hexagonal PtPdSi (platinum palladium silicide) (space group P-62m), (10-10) slab, film 11.1 angstroms in thickness / GGA-PBEsol / specific surface energy: 1.8 J/m^2
TlSe (space group I4/mcm) / DFT-LDA / E_f: -0.2 eV atom⁻¹ [expt.: formation enthalpy -61.3 kJ/mol (298 K)]
Ta10NbV (space group C2/m) / DFT-LDA (remark: doubtful: it includes the strain energy of another functional's geometry) / enthalpy of mixing ΔH_mix from the P2/m end members Ta5Nb and Ta5V: 2.483 meV per atom
monoclinic CdZn4S3Se2 (space group Cm), As_Se defect (site 2 of 2), substitution level 1/6 / DFT-LDA / cell parameter a: 6.696 angstrom / unit cell dimension b: 3.866 angstrom / lattice constant c: 16.25 angstrom / mean dopant–neighbour distance over the 4 closest atoms: 2.361 angstrom / relative change in mean atomic volume: -0.280 %
cubic RbCaCl3 / DFT-LDA / mean atomic volume: 28 Å³ per atom
stage-1 LiC6, N_i× defect, Li-rich limit, 42-atom supercell / SevenNet-0 (machine-learned potential) / energy of formation: 5.0 eV
trigonal Zn2SeTe(11-20) slab (space group P3m1), film 4.2 angstroms in thickness / GGA-PBE / electron affinity (EA): 3.1 eV
zinc-blende SiGe (space group F-43m), P substituting for Ge, 1 in 16 / DFT-LDA / calculated widest DOS gap near the Fermi level EF: 0.554 eV / calculated energy of the lowest unoccupied state relative to the highest occupied state: 0.000 eV [expt.: Si0.5Ge0.5 (alloy, amorphous): optical gap 1.45 eV (film, hydrogenated a-Si,Ge:H, about 50 at.% Ge, glow discharge, Tauc plot)]
GeSiCSn (space group P3m1), As substituting for Sn, 1 in 9 / GGA-PBEsol / cell parameter a: 3.702 angstrom / lattice constant c: 6.143 angstrom / mean dopant–neighbour distance over the 3 closest atoms: 2.165 angstrom / relative change in mean atomic volume: -0.640 %
zinc blende GaP(110) slab (space group F-43m), film 11.5 angstroms in thickness / PBE+D3(BJ) / electron affinity (EA): 4.2 eV [expt.: electron affinity 3.74 eV ((110) face, photoemission ionisation energy less the band gap)]
tetragonal CsRbCl2 (cesium rubidium chloride) (space group P4/mmm), (110) slab, film 10.1 angstroms in thickness / GGA-PBEsol / ionization potential: 5.8 eV
wurtzite InSb (space group P6_3mc) / DFT-LDA / calculated energy band gap: 0.0 eV [expt.: InSb (cubic, F-43m): band gap 0.18 eV (300 K)]